We ran r2SCAN on WPtPd (space group Imm2) ((001) plane strained biaxially by -3.6%, remaining dimensions unchanged) and found that its mean density of states in a window of roughly ±0.2 eV centred on EF is 0.492 states/eV per atom and its average Fermi velocity is 5.667 10⁵ m/s.

We ran PBEsol on bcc Sc and found that its mean density of states in a window of roughly ±0.2 eV centred on EF is 2.478 states/eV per atom and its average Fermi velocity is 2.357 10⁵ m/s.

When TaVSe₅ (space group I4mm) (pressurized to 1.5 GPa) is calculated with PBEsol, the mean density of states in a window of roughly ±0.2 eV centred on EF is 0.675 states/eV per atom and the largest atomic spin magnetic moment is 0.000 μB.

When CsCl-type FeAl (+2% axial strain along [001] at fixed cross-section) is calculated with PBEsol, the mean density of states in a window of roughly ±0.2 eV centred on EF is 1.101 states/eV per atom, the average Fermi velocity is 3.095 10⁵ m/s, the spin polarization near the Fermi level is -74.05 %, the largest atomic spin magnetic moment is 0.742 μB, the strain-induced change in total energy is 3.912 meV per atom and the uniaxial tensile stress (negative in compression) is 5.309 GPa. When unstrained FeAl (Pm-3m) is measured, the ordered moment is 0 μB (for Fe).

When RhCo (space group Pm-3m) is calculated with WC, the mean density of states in a window of roughly ±0.2 eV centred on EF is 1.500 states/eV per atom, the average Fermi velocity is 2.974 10⁵ m/s, the spin polarization near the Fermi level is -80.78 % and the largest atomic spin magnetic moment is 2.189 μB.

When Fe₄Pd (space group I4/mmm) is calculated with PBEsol, the mean density of states in a window of roughly ±0.2 eV centred on EF is 0.971 states/eV per atom, the spin polarization near the Fermi level is -63.24 % and the largest atomic spin magnetic moment is 2.879 μB.

We ran WC on Ir₄SiPd (space group P-6m2) and found that its mean density of states in a window of roughly ±0.2 eV centred on EF is 0.856 states/eV per atom.

We ran PBEsol on Ni₂CuSn (space group Ama2) and found that its mean density of states in a window of roughly ±0.2 eV centred on EF is 0.582 states/eV per atom.

We ran PBE on Bi₂RuFeO₆ (space group R3) and found that its mean density of states in a window of roughly ±0.2 eV centred on EF is 0.664 states/eV per atom, its spin polarization near the Fermi level is -1.02 % and its largest atomic spin magnetic moment is 3.681 μB.

When La2FeSnS6 (space group Fm-3m) is calculated with PBEsol, the mean density of states in a window of roughly ±0.2 eV centred on EF is 0.602 states/eV per atom, the spin polarization near the Fermi level is -81.32 % and the largest atomic spin magnetic moment is 1.460 μB.

When a two-dimensional crystal of AlGaCuS₄ is calculated with WC, the mean density of states in a window of roughly ±0.2 eV centred on EF is 0.342 states/eV per atom.

We ran LDA on Zr₄CdSnC₂ (space group P-6m2) and found that its mean density of states in a window of roughly ±0.2 eV centred on EF is 0.488 states/eV per atom.

We ran rev-vdW-DF2 on GeSiCSn (space group R3m) and found that its mean density of states in a window of roughly ±0.2 eV centred on EF is 0.374 states/eV per atom and its average Fermi velocity is 8.064 10⁵ m/s.

We ran PBEsol+D3(BJ) on In₂BP₂As (space group P3m1) and found that its mean density of states in a window of roughly ±0.2 eV centred on EF is 0.100 states/eV per atom.

We ran PBE on WSnSe₄ (space group P-6m2) (+1.2% isotropic strain within the (0001) plane) and found that its mean density of states in a window of roughly ±0.2 eV centred on EF is 0.291 states/eV per atom.

We ran PBEsol on anti-CdI2-type Ta₂C ((0001) plane strained biaxially by +2%, remaining dimensions unchanged) and found that its mean density of states in a window of roughly ±0.2 eV centred on EF is 0.249 states/eV per atom, its average Fermi velocity is 4.245 10⁵ m/s, its strain-induced change in total energy is 20.65 meV per atom and its mean in-plane normal stress in the tension-positive convention is 12.08 GPa.